According to GFN1-xTB (tight binding), Ge3C [P63mc] (remark: without LO-TO splitting) has a top zone-centre optical mode of 530 cm⁻¹. As measured, Si0.75Ge0.25 (diamond-type random alloy, Fd-3m) has a highest zone-centre phonon of 502 cm⁻¹ (film, 300 K, Raman scattering). At the DFT-LDA level, GeSi3 [P3m1] (remark: without LO-TO splitting) shows a top zone-centre optical mode of 495 cm⁻¹.